First-principles data

compound; space group; functional; remark; highest-frequency Γ mode without LO–TO splitting [1/cm]; experiment
KYbW2O8; C2/c; GGA-PBE; without LO-TO splitting; 899; -
zircon-type ScPO4; I41/amd; PBE+D3; without LO-TO splitting; 1050; -
orthorhombic YTiO3; -; GGA-PBE; without LO-TO splitting; 507; highest zone-centre phonon = 650 cm⁻¹ (single crystal, 80 K, polarized Raman scattering)
GaP; -; BLYP; without LO-TO splitting; 327; highest zone-centre phonon = 365 cm⁻¹ (zincblende, quoted experimental phonon frequency)
K4Nb6O17; No. 33; PET-OMAD, harmonic, on a structure that the potential relaxed and DFT didn't; without LO-TO splitting; 886; -
scheelite-type BaWO4; -; MS2; without LO-TO splitting; 938; highest zone-centre phonon = 926 cm⁻¹ (scheelite, single crystal, 300 K, Raman scattering)
CsCl-type CsI; No. 221; B3LYP; without LO-TO splitting; 40; highest zone-centre phonon = 63.7 cm⁻¹ (give or take 1.7)
alpha-KHF2; I4/mcm; rVV10; without LO-TO splitting; 1395; highest zone-centre phonon = 1450 cm⁻¹ (infrared absorption between 90 and 293 K)